Calculated properties

With AM05, we obtain for rubidium germanide [#189] a calculated band gap of 1.04 eV.

With BLYP, we obtain for CaAl2Se4 [Cccm] a calculated band gap of 2.71 eV.

With PBEsol+DMFT, we obtain for ScFeO3 [Amm2] (remark: not the ground state) a calculated band gap of 2.81 eV.

As measured, CdMnTe2 (alloy, F-43m) has a band gap of 2.1 eV (293 K, optical absorption edge). Calculations on CdMnTe$_2$ [#25] with HISS (remark: not the ground state) yield a calculated band gap of 1.97 eV.

With HSE, we obtain for As$_2$BGa [#160] (under an applied pressure of 5 GPa) a calculated band gap of 0.89 eV.

Calculations on K2TeCl4I2 [I4/m] with r²SCAN yield a calculated band gap of 2.20 eV.

With TASK, we obtain for gold(I) bromide [#67] a calculated band gap of 2.06 eV.

Calculations on K2MgC2O6 [R-3m] with GW (G0W0@PBEsol) yield a calculated band gap of 7.35 eV.